DFT results

formula & space group & case & observed & method & remark & result \\
\hline
CdSnZn2Te4 & I-4, #82 & +0.75% biaxial strain in the (001) plane & - & DFT-r2SCAN & - & energy relative to the unstrained cell 0.425 meV/atom; mean in-plane stress, positive in tension 0.256 GPa \\
C4H10Se & P21, #4 & - & - & rVV10 & - & hole mass (harmonic mean over directions) 4.850 m_e \\
Fe3Pt2Pd & Imma, #74 & spins ferromagnetic & - & DFT-r2SCAN & - & net magnetic moment 1.77 μB/atom \\
NbW2Ge2Si4 & Fmm2, #42 & -1.5% uniaxial strain along [010] & - & HSE12+SOC & - & density of states within about 0.2 eV of the Fermi level 0.221 states/eV per atom \\
TaNb2ReS8 & P-6m2, #187 & - & - & rev-vdW-DF2 & - & formation energy -1.02 eV/atom \\
K2NiF4-type rubidium tetrafluorozincate & - & - & - & BLYP & - & theoretical smallest direct gap 5.219 eV \\
SnClI & Pnma, #62 & +0.5% uniaxial strain along [010] & - & rev-vdW-DF2 & - & energy relative to the unstrained cell 0.059 meV/atom; uniaxial stress, positive in tension 0.123 GPa \\
Zr3CrAl2C2 & P3m1 & - & - & DFT-HSE06 & - & net magnetic moment 0.28 μB/atom \\
Fe5Pt6Pd & Cmmm, #65 & - & - & PET-OMat-S (machine-learned potential) & - & lowest optical phonon at the zone centre (negative if imaginary) 68.34 cm⁻¹ \\
Ti2ZrPd4Ge2Si2 & Immm & - & - & DFT-PBEsol & - & density of states within about 0.4 eV of the Fermi level 0.565 states/eV per atom \\
CaCo3CuB & P6/mmm, #191 & +1.5% biaxial strain in the (0001) plane, other dimensions held & - & PBEsol+DMFT & - & largest lasting moment of a d shell in the paramagnet 0.568 μB; largest instantaneous moment of a d shell 1.473 μB; mass enhancement of the quasiparticles 2.043 \\
gamma′-TiCo3 & - & -1.5% biaxial strain in the (110) plane & unstrained TiCo3 (Pm-3m): volume 11.80 Å³/atom (diffraction) & DFT-r2SCAN & doubtful & volume 11.3 Å³/atom \\
CoNiCuAl & P4mm & - & - & r2SCAN+rVV10 & doubtful: it includes the strain energy of another functional's geometry & formation energy -0.14 eV/atom \\
Pb5CdSe3Te3 & P3m1, #156 & - & - & GFN1-xTB (tight binding) & without LO-TO splitting & highest zone-center phonon frequency 184 cm-1 \\
Ba2LaAcO4Cl2 & Amm2, #38 & - & - & DFT-r2SCAN & - & density 5.453 g/cm³; mean distance to the nearest neighbour 2.622 Å; lattice constant a 5.937 Å; lattice constant b 5.937 Å; lattice constant c 13.40 Å; mean distance from the Cl site to its 22 nearest neighbours 3.942 Å \\
Na3Ba3P2Bi & P-62m, #189 & at 3 GPa & - & DFT-r2SCAN & - & theoretical smallest direct gap 1.127 eV \\
IrPtNi3Al5 & P4mm, #99 & - & - & BEEF-vdW & - & volume 13.1 Å³/atom \\
NiCu4 & P42/m, #84 & - & - & EAM (force field) & without LO-TO splitting & highest zone-center phonon frequency 287 cm-1 \\
C40H24S2 & P-1, #2 & at 3 GPa & C40H24S2 (P-1): optical gap 1.81 eV (film, UV-vis absorption onset) & MN12-SX & - & theoretical smallest direct gap 0.952 eV \\
Mn2HgGa & P4/mmm, #123 & - & - & WC & - & net magnetic moment 1.39 μB/atom \\
LiScZr2O6 & R3, #146 & - & - & DFT (LDA) & doubtful & hole mass (harmonic mean over directions) 2.921 m_e \\
Ca5Ga2P4 & Cmce, #64 & at 8 GPa & - & OFR2 & - & density of states within about 0.4 eV of the Fermi level 0.213 states/eV per atom \\
Nb2C (diniobium carbide) & P-3m1, #164 & +2.25% biaxial strain in the (10-10) plane & - & DFT-HSE06 & - & volume 14.3 Å³/atom \\
MgCu4P2 & R-3m & - & - & WC & doubtful: it includes the strain energy of another functional's geometry & formation energy -0.19 eV/atom \\